| Crystal | Symmetry | Case | Method | Remark | Result | expt. |
|---|---|---|---|---|---|---|
| Zr3Ni2Si4 | C2/m | neutral Si vacancy (V(Si)) (3-fold site), vs. pure elements, 27 atoms/cell | DFT (r2SCAN) | - | formation energy 2.26 eV | - |
| RbNbAsO5Cl | P4/nmm | neutral Cl vacancy (V(Cl)), periodic cell with 36 atoms | r²SCAN+rVV10 | - | net spin moment of the cell 1 μB; largest spin moment on one atom 0.384 μB | - |
| CdGaBiTe | Cm | - | DFT (LDA) | - | density of states within about 0.4 eV of the Fermi level 0.058 states/eV per atom | - |
| Ga2PAs | P2_1/m | - | DFT (LDA) | - | mean electron effective mass 0.18 m_e | - |
| Pt2Cu2Al | R-3m | neutral Cu-on-Al antisite (Cu(Al)), vs. pure elements, 35 atoms/cell | DFT (r2SCAN) | - | formation energy -0.03 eV | - |
| Au2AgIn | I-4m2 | (100) face, 4.1-Å-thick slab | HSEsol+SOC | doubtful: it includes the strain energy of another functional's geometry | surface energy 0.99 J/m2 | - |
| Ta7Mo | - | (100) film, about 9 Å thick ({110} on the underlying cubic axes), with Cr for the outermost Mo | DFT (r2SCAN) | - | work function 4.79 eV | - |
| NbO-type tungsten mononitride | - | neutral H in an interstitial position (H(i)), 48-atom host supercell, N-rich regime | DFT (PBEsol) | - | formation energy 0.43 eV | - |
| CaAu2GaAl | - | (100) slab, ~8 Å thick, outermost Al replaced by Mg | HSEsol+SOC | - | calculated band gap 0.00 eV | - |
| MgSc2SnO6 | R3 | Cu replacing Mg (Cu(Mg)), 1 out of 4 | DFT (PBEsol) | - | substitution energy 5.33 eV | - |
| PdNi4 | C2/m | (100) face, 7.2-Å-thick slab | PBEsol+SOC | - | work function 4.93 eV | - |
| SrPd2In | R-3m | - | hybrid DFT (HSE06) | - | density of states within about 0.4 eV of the Fermi level 0.408 states/eV per atom | - |
| HgCrF6 | R-3 | neutral Ar interstitial, 32-atom cell | r²SCAN+rVV10 | - | net spin moment of the cell 8 μB; largest spin moment on one atom 1.698 μB | - |
| MgTiPtPd | F-43m | neutral Pt vacancy (V(Pt)), periodic cell with 32 atoms | HSE03 | - | density of states within about 0.4 eV of the Fermi level 0.568 states/eV per atom | - |
| CoNi2Si6 | C2/m | (100) face, 7.6-Å-thick slab | MACE-MPA-0 (machine-learned potential) | - | surface energy 1.34 J/m2 | - |
| ZrSe2 (zirconium diselenide) | R-3m | atomically thin sheet, number of layers: 3 | DFT (LDA) | - | electron affinity 5.53 eV | ZrSe2 (P-3m1): electron affinity 5.02 eV ((001) face, photoemission threshold minus known band gap) |
| NaLiSeO4 | I-4 | (100) face, 5.3-Å-thick slab | hybrid DFT (HSE06) | - | electron affinity 1.63 eV | - |
| Mg5PdAl | P4/mmm | - | DFT (r2SCAN) | - | lattice constant a 4.518 Å; lattice constant c 6.979 Å | - |
| RhPdCuAl | F-43m | neutral Cu-on-Rh antisite (Cu(Rh)), vs. pure elements, 32 atoms/cell | DFT (r2SCAN) | - | formation energy 0.84 eV | - |
| CoPt2 | P-62m | Cu substituting for Pt (12-fold site), 1 in 18 | DFT (r2SCAN) | - | substitution energy 0.07 eV | - |
| Hf2Zr2VS10 | P3m1 | - | rVV10 | - | largest spin moment on one atom 1.177 μB | - |
| InS (indium monosulfide) | Pnnm | Sb replacing S (Sb(S)), 1 out of 16 | r²SCAN+rVV10+SOC | doubtful | substitution energy 2.64 eV | - |
| PdNiZnIn | F-43m | - | GAM | - | density of states within about 0.2 eV of the Fermi level 0.491 states/eV per atom; mean Fermi velocity 7.183 10⁵ m/s; shear modulus (Hill average) 37.48 GPa; Young's modulus (Hill average) 100.7 GPa; elastic constant C11 123.0 GPa; elastic constant C12 99.94 GPa | - |
| Al2Si2S3O3 | P1 | - | BEEF-vdW | doubtful: the cell and its end members may not have kept one structure | energy of mixing from AlSiO3 and AlSiS3 in the P-31m structure 107.8 meV/atom | - |